Computed values

* NiAs-type CrTe, +2.4% biaxial strain parallel to (11-20), zero out-of-plane strain: PBEsol theoretical bandgap energy 0.00 eV; vs lab value: unstrained CrTe (B8_1 (NiAs type), P63/mmc): band gap = 0 eV (metallic, no gap)
* hexagonal La₂AgCuSi₂ (P-6m2), uniaxial strain ∥ [0001]: +0.8%: PET-OMat-S (machine-learned potential) volume per atom 22.8 Å³/atom
* TiTa2Si6 (C222), -2% uniaxial strain along [010]: PET-MAD-S 1.6 (machine-learned potential) strain energy 5.568 meV atom⁻¹, stress along the uniaxial loading direction (positive for tension) -6.558 GPa
* Au2P3 (C2/m), at 4.5 GPa: LDA volume per atom 17.4 Å³/atom; vs lab value: Au2P3 (C2/m) at ambient pressure: volume = 18.77 Å³/atom (diffraction)
* rhombohedral BaAl₂ZrO₆ (R32), P = 4 GPa: PBEsol (remark: without LO-TO splitting) top zone-centre optical mode 770 cm^-1
* tetragonal HgCl (I4/mmm): LDA c13 27.33 GPa, c33 85.27 GPa, c44 11.40 GPa, Voigt-Reuss-Hill Poisson ratio ν_VRH 0.373; vs lab value: C13 = 15.6 GPa (calomel, single crystal, 293 K), C33 = 80.4 GPa (calomel, single crystal, 293 K), C44 = 8.5 GPa, Poisson's ratio = 0.351 (tetragonal, 298 K, Hill average of single-crystal constants, Brillouin scattering elastic constants)
* orthorhombic Ta₂VSi₆ (C222): PET-OMat-S (machine-learned potential) lowest Γ-point phonon frequency excluding acoustic modes (imaginary reported as negative) 119.0 cm^-1
* CaCu5-type LaCo₅: rev-vdW-DF2 DOS within ~0.2 eV of EF 1.635 states/eV per atom, spin polarisation in the vicinity of the Fermi level -79.38 %, highest spin moment of any atom 1.427 μB; vs lab value: ordered moment = 1.76 μB (for Co, 293 K, time-of-flight neutron powder diffraction)
* orthorhombic CSiO₄ (C222₁): PBE harmonic average of the effective mass of holes over crystal directions 2.001 m₀, Voigt–Reuss–Hill shear modulus 64.87 GPa, Young's modulus E in the Hill approximation 139.4 GPa, maximum zone-centre vibrational frequency of the computational cell 1178 cm^-1
* trigonal InBAs₂ (P3m1): SCAN theoretical bandgap energy 0.00 eV
* lacunar spinel V₄GaS₈ (F-43m): LDA (remark: doubtful: the average over energy may be far from the value at the Fermi level itself, and can even change the other way) DOS within ~0.4 eV of EF 0.517 states/eV per atom, spin polarisation in the vicinity of the Fermi level -11.25 %
* In6WO12 (R-3), +1% uniaxial strain along [1-100], other dimensions held: rev-vdW-DF2 theoretical bandgap energy 1.94 eV
* HfTiO4 (P21/c): r2SCAN formation energy -3.52 eV atom⁻¹; vs lab value: HfTiO4 (orthorhombic alpha-PbO2 type, disordered, Pbcn): formation enthalpy = -2034 kJ/mol (powder, 298 K, oxide-melt solution calorimetry with tabulated oxide enthalpies)
* PdAl (R-3m): PBEsol formation energy -0.74 eV atom⁻¹; vs lab value: PdAl (phase not stated): formation enthalpy = -185 kJ/mol
* hexagonal SrMnO₃ (P6₃/mmc), magnetic ordering: ferromagnetic: r2SCAN highest spin moment of any atom 2.827 μB; vs lab value: SrMnO3 (cubic, Pm-3m): ordered moment = 2.6 μB (for Mn, 77 K)
* cubic RbZnF₃ (Pm-3m): HSE06 theoretical bandgap energy 6.47 eV